- cubic SrF2 (space group Fm-3m), +1% biaxial strain in the (110) plane: GGA-PBE calculated minimum direct band gap 6.799 eV
- Ta<sub>2</sub>O<sub>5</sub> (space group Pmm2, no. 25), +2% isotropic strain within the (001) plane: HSE06@PBE calculated minimum direct band gap 4.239 eV; vs lab value: unstrained Ta2O5 (Amm2): band gap 4.0 eV (powder, diffuse reflectance)
- NaCl-type NaH, +0.5% isotropic strain within the (001) plane: DFT-LDA calculated minimum direct band gap 4.429 eV
- TiO<sub>2</sub> (space group P4<sub>2</sub>/nmc, no. 137), at the lattice parameters of ZrO<sub>2</sub>: GW (G₀W₀@LDA) calculated minimum direct band gap 3.183 eV; vs lab value: unstrained TiO2 (anatase, I41/amd): smallest direct gap 3.98 eV (experiment quoted from earlier work)
- AlBN2 (space group Pmmn), at 1.5 GPa: GGA-PBEsol calculated minimum direct band gap 3.679 eV
- SiGe (space group Pmma): HSE06 hybrid DFT calculated minimum direct band gap 1.182 eV
- InGaPAs (space group P3m1, no. 156): r2SCAN meta-GGA calculated minimum direct band gap 0.267 eV
- hexagonal LiZnSb, 6 GPa: HSE06@PBE calculated minimum direct band gap 1.072 eV
- Cs<sub>2</sub>Se (space group P6<sub>3</sub>/mmc, no. 194), 0.5 GPa: GW (G₀W₀@PBEsol) calculated minimum direct band gap 3.300 eV
- Si3Ge5 (space group P3m1): SCAN calculated minimum direct band gap 0.559 eV
- wurtzite AlN (space group P6<sub>3</sub>mc, no. 186): HSE06 hybrid DFT calculated minimum direct band gap 5.748 eV; vs lab value: band gap 6.1 eV (direct)
- HfTi<sub>3</sub>O<sub>8</sub> (space group P2/m, no. 10): SCAN calculated minimum direct band gap 2.272 eV
- Sc2InGaO6 (space group P-6m2): GW (G₀W₀@PBE) calculated minimum direct band gap 3.737 eV
- TiSi<sub>3</sub>O<sub>8</sub> (space group P3m1, no. 156), uniaxially strained by +2.4% along [1-100], zero transverse strain: GGA-PBEsol calculated minimum direct band gap 4.284 eV
- zinc-blende CdTe: DFT-LDA calculated minimum direct band gap 0.522 eV; vs lab value: band gap 1.5 eV (sphalerite, at Γ)
- GaAlN<sub>2</sub> (space group Pmc2<sub>1</sub>, no. 26): HSE06@PBE calculated minimum direct band gap 4.130 eV
- HfWO5 (space group I4mm): AM05 calculated minimum direct band gap 1.383 eV
- BaF<sub>2</sub> (space group Fm-3m, no. 225), at the lattice parameters of SrF<sub>2</sub>: HSE06@PBE calculated minimum direct band gap 9.588 eV; vs lab value: unstrained BaF2 (fluorite, Fm-3m): smallest direct gap 11.0 eV (single crystal, Γ15-Γ1 interband transition, above exciton peak, reflection spectra)
- Ga<sub>3</sub>AlP<sub>4</sub> (space group Amm2, no. 38), -0.75% isotropic strain within the (001) plane: PBE0@PBE calculated minimum direct band gap 2.942 eV
- CdZn3S2Se2 (space group Cmm2), +2.4% biaxial strain in the (100) plane: HSE06 hybrid DFT calculated minimum direct band gap 1.977 eV
- CaTiO3 (space group P4mm): GW (G₀W₀@PBEsol) calculated minimum direct band gap 4.964 eV; vs lab value: CaTiO3 (orthorhombic perovskite, Pnma): smallest direct gap 3.5 eV (Gamma-Gamma, approximate)
- SnPbCl<sub>4</sub> (space group P2/m, no. 10): r2SCAN meta-GGA calculated minimum direct band gap 2.852 eV
- AlSc<sub>4</sub>N<sub>5</sub> (space group R-3m, no. 166), +2% biaxial (0001) strain at constant perpendicular cell length: DFT-LDA (remark: doubtful: the gap is so narrow that the bands may be crossed or inverted) calculated minimum direct band gap 1.276 eV
- Cd<sub>2</sub>Sn<sub>2</sub>S<sub>3</sub>Se (space group Cm, no. 8): GGA-PBEsol (remark: doubtful: the gap is so narrow that the bands may be crossed or inverted) calculated minimum direct band gap 0.534 eV